Compound, Symmetry, Case, Functional, Remark, Result, experiment
PH4Br, P4/nmm, (211) surface, r²SCAN+rVV10, -, γ_surf 0.28 J/m^2, -
MnCo3Ni4Si4, P63/mmc, -, r2SCAN, -, mass density 7.46 g/cm³; decomposition energy (negative if stable) 136 meV per atom; cohesive energy of the solid 4.93 eV/atom; DOS at the Fermi level 0.51 per eV per atom, -
ordered In0.25Ga0.75N, Pmn21, -, "HSE06, with r²SCAN's spin-orbit correction", -, calculated bandgap of the PV cell absorber 2.35 eV, "In0.25Ga0.75N (alloy, wurtzite, P63mc): band gap = 2.71 eV (film, spectroscopic ellipsometry)"
KGd2Cl4, C2/m, -, HSE06, -, "calculated smallest direct band-gap energy E_g,dir 1.31 eV", -
NbCr4C3, R-3m, (01-15) surface, r2SCAN, -, vacuum work function 4.02 eV, -
ordered MgTe0.25Se0.75, R3m, -, HSE06, -, calculated band gap 2.46 eV, -
Sc3Ni8Zn3Al2, Pm-3m, "(210) surface, NM calculation", r2SCAN, -, γ_surf 1.86 J/m^2, -
ScGaO2, P21/c, -, r2SCAN, -, mass density 4.62 g/cm³; decomposition energy (negative if stable) 73 meV per atom; cohesive energy of the solid 5.92 eV/atom; DOS at the Fermi level 0.05 per eV per atom, -
Co4Rh5Pt, Amm2, -, r2SCAN, -, volume 13.0 Å^3/atom, -
Nb4V12SiB9, P4/mcc, -, r2SCAN, -, volume 11.1 Å^3/atom, -
InAsO4, Cmcm, NM calculation, r²SCAN+rVV10, -, formation energy -1.64 eV/atom, InAsO4 (phase not stated): formation enthalpy = -233.8 kcal/mol (298 K)
Cu2ScAlCr8S16, P-4m2, -, r2SCAN, -, formation energy -1.11 eV/atom, -
Li5BeMn2N3S, Pc, (110) surface, r2SCAN, may be polar, γ_surf 0.85 J/m^2, -
MgHfZn2, Fm-3m, -, r2SCAN, -, volume 17.1 Å^3/atom, -
Cu2NiSiS4, Fmm2, -, r2SCAN, -, mass density 4.08 g/cm³; decomposition energy (negative if stable) 11 meV per atom; cohesive energy of the solid 4.15 eV/atom; DOS at the Fermi level 0.19 per eV per atom, -
V3Te2Se, Cmcm, -, r²SCAN+rVV10, -, calculated band gap 0.86 eV, -